Cs2Hg3I8 (Cm): theory against experiment

Density
- measured: 5.14 g/cm³ (single crystal)
- calculated, DFT-PBE: 4.57 g/cm³
- calculated, DFT-r2SCAN: 4.98 g/cm³
- calculated, r2SCAN+rVV10: 5.39 g/cm³

Volume
- measured: 45.23 Å³/atom (294 K, diffraction)
- calculated, vdW-DF3-opt2: 44 Å³/atom
- calculated, DFT-PBE: 52.65 Å³/atom
- calculated, vdW-DF2: 50.69 Å³/atom
- calculated, r2SCAN+D4: 46.31 Å³/atom
- calculated, r2SCAN+D3: 45.64 Å³/atom
- calculated, DFT (LDA): 40.96 Å³/atom
- calculated, MS2: 48.3 Å³/atom
- calculated, rev-vdW-DF2: 44.89 Å³/atom
- calculated, DFT-r2SCAN: 48.25 Å³/atom
- calculated, r2SCAN+rVV10: 44.58 Å³/atom
- calculated, DFT-PBEsol: 44.61 Å³/atom
- calculated, SCAN: 46.78 Å³/atom
- calculated, rVV10: 45.02 Å³/atom
- calculated, BEEF-vdW: 52.94 Å³/atom